Computed values

When RuIr5 (P4/mmm, tetragonal) is calculated with PET-OMat-S (machine-learned potential), the formation energy is -0.01 eV/atom.
When Sn2Ge3Se2Te3 (R3m, rhombohedral) is calculated with rMS-RPBEl (remark: doubtful: it includes the strain energy of another functional's geometry), the formation energy is -0.15 eV/atom.
We ran r2SCAN-L on Pt8Sn (I4/mmm) (remark: doubtful: it includes the strain energy of another functional's geometry) and found that its formation energy is -0.15 eV/atom.
When W3Mo2Si10 (I4/mmm) is calculated with hybrid DFT (HSE06), the formation energy is -0.44 eV/atom.
We ran SevenNet-0 (machine-learned potential) on AgAlSnSe4 (Imma, orthorhombic) and found that its formation energy is -0.49 eV/atom.
We ran DFT (LDA) on VIr3 (Pm-3m, cubic) (remark: doubtful: it includes the strain energy of another functional's geometry) and found that its formation energy is -0.49 eV/atom.
We ran DFT (r2SCAN) on hafnium titanate (HfTiO4) (P2/c, monoclinic) (remark: doubtful: the cells may differ in a second way, such as a distortion that only some of them made, so their differences needn't come from the stated change) and found that its formation energy is -3.63 eV/atom. Measurements on HfTiO4 (orthorhombic alpha-PbO2 type, disordered, Pbcn) find a formation enthalpy of -2034 kJ/mol, or -3.513 eV/atom (powder, 298 K, oxide-melt solution calorimetry with tabulated oxide enthalpies).
We ran rVV10 on NbV3Se8 (Imm2) and found that its formation energy is -0.67 eV/atom.
We ran AM05 on A15 Ti3Ir (remark: doubtful: it includes the strain energy of another functional's geometry) and found that its formation energy is -0.57 eV/atom.
We ran r2SCAN+SOC on InAl4As4Sb (R3m, rhombohedral) (remark: doubtful: it includes the strain energy of another functional's geometry) and found that its formation energy is -0.48 eV/atom.
We ran mBEEF on DyAgPb (P6_3mc, hexagonal) (remark: doubtful: it includes the strain energy of another functional's geometry) and found that its formation energy is -0.59 eV/atom.
When ScBi2AlO6 (P21/c) is calculated with MACE-MPA-0 (machine-learned potential), the formation energy is -2.35 eV/atom.
We ran DFT (r2SCAN) on Zn5Cd3S2Se4Te2 (Cm, monoclinic) and found that its formation energy is -0.72 eV/atom.
We ran SevenNet-0 (machine-learned potential) on AuCuF6 (P2_1/c, monoclinic) and found that its formation energy is -1.14 eV/atom.
We ran PET-OMAD-S (machine-learned potential) on Ag4AlGa3Se8 (P1) and found that its formation energy is -0.45 eV/atom.
We ran DFT (LDA) on Ge2Si2C (Imm2, orthorhombic) (remark: doubtful: it includes the strain energy of another functional's geometry) and found that its formation energy is 0.41 eV/atom.
When zirconium molybdate (ZrMo2O8) (C2/c, monoclinic) is calculated with DFT (LDA) (remark: doubtful: it includes the strain energy of another functional's geometry), the formation energy is -2.72 eV/atom.
We ran AM05 on Sr2Ni4Mg5Zn (Cmmm, orthorhombic) (remark: doubtful: it includes the strain energy of another functional's geometry) and found that its formation energy is -0.01 eV/atom.
We ran TM on a sheet of Sn2TeS6 (P-31m) (1 layer) (remark: doubtful: it includes the strain energy of another functional's geometry) and found that its formation energy is -0.34 eV/atom.
We ran DFT (LDA) on CdHg2S3 (Cmc2_1, orthorhombic) (remark: doubtful: it includes the strain energy of another functional's geometry) and found that its formation energy is -0.36 eV/atom.
When Sr4SiGeF16 (C2/m, monoclinic) is calculated with MS0 (remark: doubtful: it includes the strain energy of another functional's geometry), the formation energy is -3.48 eV/atom.
When potassium peroxide (KO) (Cmce, orthorhombic) is calculated with DFT (LDA) (remark: doubtful: it includes the strain energy of another functional's geometry), the formation energy is -1.28 eV/atom. In the lab, it shows a formation enthalpy of -494.1 kJ/mol for K2O2 (298.15 K).
We ran MACE-MPA-0 (machine-learned potential) on PdTl2Cl6 (Fm-3m, cubic) and found that its formation energy is -0.86 eV/atom.
We ran DFT (PBEsol) on AgInS2 (Pna21) and found that its formation energy is -0.44 eV/atom.
We ran DFT (r2SCAN) on Th4N2Bi2SO (C222, orthorhombic) and found that its formation energy is -1.91 eV/atom.
When Sc4Rh8Zn2CdGa (I4/mmm, tetragonal) is calculated with DFT (r2SCAN), the formation energy is -0.84 eV/atom.
We ran DFT (PBEsol) on Zr3Ga7 (C2/m, monoclinic) and found that its formation energy is -0.59 eV/atom.
When ScCoP (Pnma, orthorhombic) is calculated with r2SCAN-L (remark: doubtful: it includes the strain energy of another functional's geometry), the formation energy is -1.11 eV/atom.
When CsVSSe2 (P-1, triclinic) is calculated with r2SCAN+rVV10 (remark: doubtful: it includes the strain energy of another functional's geometry), the formation energy is -1.14 eV/atom.
When Ti4GaC2As (P-6m2) is calculated with GAM (remark: doubtful: it includes the strain energy of another functional's geometry), the formation energy is -0.44 eV/atom.
When FePt4 (I4/m, tetragonal) is calculated with r2SCAN+rVV10, the formation energy is -0.18 eV/atom.
When Sc2S2Se (Immm, orthorhombic) is calculated with hybrid DFT (HSE06), the formation energy is -2.09 eV/atom.